{"compound": "Na4PBr", "space_group": "R-3m", "method": "DFT-PBEsol", "lattice parameter a [Å]": 4.893, "lattice parameter c [Å]": 24.51}
{"compound": "GdCuAs2", "space_group": "P4/nmm", "system": "(100) slab, film thickness 3.9 Å", "method": "DFT-PBE", "calculated bandgap [eV]": 0.0}
{"compound": "PtNiSi2", "space_group": "P4mm", "system": "(110) slab, film thickness 4.6 Å", "method": "DFT-PBE", "electronic DOS in a window of about ±0.2 eV centered on the Fermi energy [states/eV per atom]": 0.239}
{"compound": "NaAlSi", "space_group": "P4/nmm", "system": "neutral H interstitial defect (H_i), 24-atom supercell at +0.75% equibiaxial strain parallel to (001), pure elements as reservoirs", "method": "SCAN", "remark": "doubtful: it includes the strain energy of another functional's geometry", "formation energy [eV]": 0.4}
{"compound": "MgBeZn4Se6", "space_group": "P3m1", "system": "Sb replacing Zn (SbZn) (site 1 of 4), 1/12 substitution", "method": "DFT-PBEsol", "total spin magnetic moment of the cell [μB]": 1, "largest atomic spin magnetic moment [μB]": 0.238}
{"compound": "CrB-type YGe", "method": "SevenNet-l3i5 (machine-learned potential)", "cell volume per atom [A^3/atom]": 23}
{"compound": "WMoS2Se2", "space_group": "P3m1", "method": "GFN1-xTB (tight binding)", "calculated largest energy gap near the Fermi level [eV]": 1.011, "calculated occupied-unoccupied gap [eV]": 1.011, "observed": "WMoS2Se2 (alloy, P63/mmc): optical gap 1.74 eV (nanostructure, UV-Vis absorbance)"}
{"compound": "HgGeSb2", "space_group": "R3m", "method": "DFT-PBEsol", "lattice parameter a [Å]": 4.492, "lattice parameter c [Å]": 21.74, "crystallographic density D_x [g/cc]": 6.774, "mean distance to the closest neighbouring atom [Å]": 2.687, "shortest interatomic distance d_min [Å]": 2.628}